First-principles data

Calculations on HfCoSi (F-43m) with SevenNet-l3i5 (machine-learned potential) yield a compression modulus of 132 GPa.
With PBEsol, we obtain for Ga2AlP2As (P3m1) (-1% uniaxial strain along [1-100]) a mean lateral strain ε_lat of 0.240 %.
With PBE, we obtain for BaPbZr2O6 (Pmm2) (-2.4% uniaxial strain along [100]) a lattice constant a of 4.112 Å, a b lattice parameter of 8.450 Å, a c-axis lattice parameter of 4.306 Å, a D_calc of 6.914 g/cc, a mean NN distance of 2.183 Å and a minimum first-shell distance around O of 2.009 Å.
Calculations on Sb2Te3 (R-3m) (+2% biaxial strain in the (0001) plane, other dimensions held) with optB88-vdW yield a strain-induced change in total energy of 7.425 meV atom⁻¹ and a mean in-plane normal stress in the tension-positive convention of 1.657 GPa.
With PBEsol, we obtain for VMnZn6 (P4/mmm) (-2.4% biaxial strain in the (001) plane) (remark: doubtful) a net magnetization of 0.2 Bohr magnetons per atom.
Calculations on ZnCu2P2 (I4/mmm) with PBEsol (remark: without LO-TO splitting) yield an ω_max(Γ) of 498 cm^-1.
Calculations on ordered PbGe0.5Si0.5 (R3m) with PET-OMat-S (machine-learned potential) yield a single-crystal elastic constant C44 of 22.25 GPa.
With revPBE+D3(BJ), we obtain for hcp Ag (P63/mmc) a density of states within about 0.2 eV of the Fermi energy of 0.281 states/eV per atom.
Calculations on MnPt3O8 (C2/m) (-0.75% biaxial strain in the (001) plane) with PBE yield a cell volume per atom of 11 Å³/atom.
With PBEsol, we obtain for Sc2InGaO6 (R3) (-2.25% biaxial strain in the (0001) plane, other dimensions held) an effective mass of electrons of 0.50 mₑ.
Calculations on ordered Ta0.2Nb0.8N (Amm2) (+1.6% biaxial strain in the (001) plane, other dimensions held) with LDA yield a theoretical electronic band gap of 0.0 eV.
With PBEsol, we obtain for TaNbAsP (Imm2) (remark: doubtful: the k-mesh, or the interpolation on it, may be too coarse) a density of states within about 0.2 eV of the Fermi energy of 0.152 states/eV per atom and a mean carrier speed at the Fermi energy of 3.375 10⁵ m/s.
Calculations on CdZnCl4 (C2/m) with HSE06@PBE yield a theoretical minimum direct band gap of 5.209 eV.
With PBE+D3(BJ), we obtain for Sn3S4Se2 (Cm) (-2.25% biaxial strain in the (001) plane) a hole effective mass mh* harmonically averaged over directions of 0.653 mₑ, a strain-induced change in total energy of 10.83 meV atom⁻¹ and a mean in-plane normal stress in the tension-positive convention of -3.354 GPa.
Calculations on In2AlGaSe6 (R3) with r²SCAN (remark: doubtful: it includes the strain energy of another functional's geometry) yield a formation energy of -0.6 eV/atom.
Calculations on NbSb2O6 (Pbca) with r²SCAN yield a formation energy of -1.9 eV/atom.
Calculations on SnGeSi2O8 (C2/m) with r²SCAN yield a theoretical minimum direct band gap of 3.449 eV.
With MACE-MPA-0 (machine-learned potential), we obtain for Zr4Ti3N7 (C2/m) a softest optical mode frequency at q = 0 (negative if unstable) of 77.33 cm^-1.
Calculations on Ta2AsP (Imm2) with r²SCAN (remark: doubtful: the average over energy may be far from the value at the Fermi level itself, and can even change the other way) yield a density of states within about 0.2 eV of the Fermi energy of 0.122 states/eV per atom.
Calculations on MgY2GeS6 (P-6m2) (at 4 GPa) with r²SCAN yield a density of states within about 0.2 eV of the Fermi energy of 0.324 states/eV per atom.
Calculations on zinc blende GaN (F-43m) (-1.2% biaxial strain in the (110) plane) with PBEsol yield a D_calc of 6.223 g/cc, a mean NN distance of 1.932 Å, a minimum first-shell distance around Ga of 1.932 Å, a longest Ga–X distance (X = first-shell neighbor) of 1.941 Å and a (110) out-of-plane strain of 0.708 %. Experiment gives unstrained GaN (zincblende, F-43m) a density of 6.095 g/cm³.
With RPBE, we obtain for zinc blende CuCl (F-43m) (+2% uniaxial strain along [001]) a cell volume per atom of 22 Å³/atom. When unstrained CuCl (F-43m) is measured, the volume is 19.90 Å³/atom (diffraction).
Calculations on SnZnSeTe (P3m1) with PBE yield an effective mass of electrons of 0.40 mₑ.
With PBEsol0, we obtain for zinc blende AlP (F-43m) (+2.4% biaxial strain in the (110) plane, other dimensions held) a theoretical electronic band gap of 2.9 eV. In the lab, unstrained AlP (F-43m) shows a band gap of 2.45 eV (300 K).
Calculations on a freestanding sheet of Sb2SeTe2 (-1% uniaxial strain along a shortest lattice vector) with HSE06@PBE (remark: doubtful) yield a conduction band minimum below the vacuum level of 4.3 eV.
Calculations on Y3NTe3 (P-62m) with PET-OMat-S (machine-learned potential) yield a cell volume per atom of 28 Å³/atom.
With optB86b-vdW, we obtain for ordered Ge0.75Si0.25 (R3m) a formation energy of 0.0 eV/atom.
With r²SCAN, we obtain for YGaAl2N4 (Pm) a cell volume per atom of 12 Å³/atom.
Calculations on CoPt3AgCd3 (P4mm) with PET-OMat-S (machine-learned potential) yield a cell volume per atom of 17 Å³/atom.
With PBEsol, we obtain for rutile (TiO2) a total (electronic + ionic) dielectric constant of 442. In the lab, it shows a static permittivity of 173 (rutile, single crystal, along the principal crystal axis).
Calculations on W4AlC3 (P63/mmc) with MACE-MPA-0 (machine-learned potential) yield a formation energy of 0.0 eV/atom.
Calculations on C (Fd-3m) with rev-vdW-DF2 yield a compression modulus of 429 GPa. In the lab, C (Fd-3m) shows a bulk modulus of 443 GPa (diamond, polycrystal, CVD diamond).